Calculated properties

rhombohedral tungsten trioxide (space group R-3m) / DFT (PBE) / atomic volume 14.1 Å³/atom; vs experiment: WO3 (P21/c): volume 13.22 Å³/atom (diffraction)
monoclinic sodium nickel oxide / r2SCAN meta-GGA / atomic volume 9.7 Å³/atom; vs experiment: volume 9.98 Å³/atom (diffraction)
ZnHgI4 (space group P-4m2) / PBE+D3(BJ) / atomic volume 37.8 Å³/atom
CuSnO2 (space group P4mm) / DFT-LDA (remark: doubtful: it relaxed to a cell whose proportions differ from the given one's by over 8%) / atomic volume 13.6 Å³/atom